Computed values

1. BaSrSn (space group F-43m): hybrid DFT (HSE06) formation energy -0.67 eV/atom
2. Cu2CdSnS2Se2 (space group C2), +1.5% biaxial strain in the (001) plane: SOGGA (remark: without LO-TO splitting) highest zone-center phonon 315 cm-1
3. Ba4P2O (space group Cmce), +1% biaxial strain in the (001) plane: DFT (r2SCAN) calculated smallest direct gap 1.246 eV
4. ordered Cd0.25Mg0.75Se (space group R-3m): r²SCAN+rVV10+SOC volume 20.9 Å³/atom
5. TiSiC2 (space group P-4m2), at 10 GPa: DFT (r2SCAN) lattice constant a 3.138 Å, lattice constant c 4.551 Å, density 3.704 g/cm³, mean distance to the nearest neighbour 1.910 Å, shortest distance from Si to its first shell of neighbours 1.881 Å, longest distance from Si to its first shell of neighbours 1.881 Å
6. dimanganese boride (Mn2B) (space group I4/mcm): DFT (PBEsol) (remark: without LO-TO splitting) highest zone-center phonon 636 cm-1
7. sodium auride (NaAu) (space group Fm-3m): hybrid DFT (HSE06) calculated smallest direct gap 2.063 eV
8. Ba2ScAgO4 (space group P4/mmm): MACE-MPA-0+D3(BJ) (machine-learned potential) formation energy -2.64 eV/atom
9. Mo2Cu (space group I4/mmm): DFT (PBEsol) elastic constant C13 168.8 GPa, elastic constant C33 328.1 GPa, elastic constant C44 51.76 GPa, Drude plasma energy (mean over directions) 4.757 eV, Drude plasma energy (in the basal plane) 4.654 eV, Drude plasma energy (along c) 4.958 eV
10. β-moly disilicide (space group P6_222), +2.4% biaxial strain in the (10-10) plane: DFT (PBEsol) (remark: without LO-TO splitting) highest zone-center phonon 397 cm-1 [experiment: unstrained MoSi2 (I4/mmm): highest zone-centre phonon 440 cm⁻¹ (Raman scattering)]
11. AgTi4 (space group I4/mmm): vdW-DF-cx density of states within about 0.2 eV of the Fermi level 1.268 states/eV per atom
12. Hf3In (space group Pm-3n): PET-OMAD-S (machine-learned potential) bulk modulus 105 GPa